Crystal, Symmetry, Case, experiment, Method, Remark, Result
Cu2NiSiO4, P2/m, -, -, LAK, -, largest on-site spin moment 1.648 Bohr magnetons
Ni4 Yb1 Zn1, F-43m, at the lattice parameters of YbNi4Au, -, HSE06, -, largest on-site spin moment 0.591 Bohr magnetons
Cs2KMoBrF5, I4mm, +3% biaxial strain in the (001) plane, -, r2SCAN, -, largest on-site spin moment 1.953 Bohr magnetons; strain-induced change in total energy 6.171 meV atom⁻¹; mean in-plane stress (negative in compression) 1.300 GPa
Br4 Cs2 I2 Mn1 Sr1, I4/mmm, -, -, optB88-vdW+U+SOC, -, largest on-site spin moment 4.589 Bohr magnetons; largest single-atom μ_orb (magnitude) 0.006 Bohr magnetons
F6 Hf1 Mn1, Fm-3m, -, -, DD-r²SCANH, -, largest on-site spin moment 4.549 Bohr magnetons
Co1 Mn1 Se4 Zn2, P-42m, "+1.5% [001] uniaxial strain, lateral dimensions fixed", -, r2SCAN, -, largest on-site spin moment 4.295 Bohr magnetons; strain-induced change in total energy 0.909 meV atom⁻¹; σ_uniaxial (tensile > 0) 0.831 GPa
Ga1 Ni1 O3, P6_3/mmc, -, -, HSE06, -, largest on-site spin moment 1.302 Bohr magnetons
Ba1 Fe1 O6 Te1, P312, -, -, PBEsol+U, -, largest on-site spin moment 3.844 Bohr magnetons
wolframite-type NiMoO4, -, under biaxial strain of -3% in the (001) plane, "unstrained NiMoO4 (C2/m): ordered moment 1.45 μB (for Ni, 1.5 K, neutron powder diffraction)", r2SCAN, not the ground state, largest on-site spin moment 1.617 Bohr magnetons; strain-induced change in total energy 17.79 meV atom⁻¹; mean in-plane stress (negative in compression) -9.380 GPa
F6 Ni1 Sn1, R-3, under 2.5 GPa pressure, -, WC+U, -, largest on-site spin moment 1.824 Bohr magnetons
S3 Se1 Te2 V3, Cm, -, -, r2SCAN, -, largest on-site spin moment 1.043 Bohr magnetons
Ba1 Co2 F6, P-31m, "+2.4% [11-20] uniaxial strain, lateral dimensions fixed", -, HSE06, -, largest on-site spin moment 2.746 Bohr magnetons; strain-induced change in total energy 2.734 meV atom⁻¹; σ_uniaxial (tensile > 0) 2.292 GPa
Mg2 Mn3 O8, P6_3mc, -, -, r2SCAN, -, largest on-site spin moment 2.631 Bohr magnetons
Ca1 Mo2 O4, I4_1/amd, +3.6% strain applied along the [100] axis, -, r2SCAN, -, largest on-site spin moment 1.686 Bohr magnetons; strain-induced change in total energy 13.10 meV atom⁻¹; σ_uniaxial (tensile > 0) 9.705 GPa
Be1 Mn3 Se4, R3m, -, -, r2SCAN, not the ground state, largest on-site spin moment 4.526 Bohr magnetons
F6 In1 P1 V1, P3, -, -, mBJ, -, largest on-site spin moment 2.767 Bohr magnetons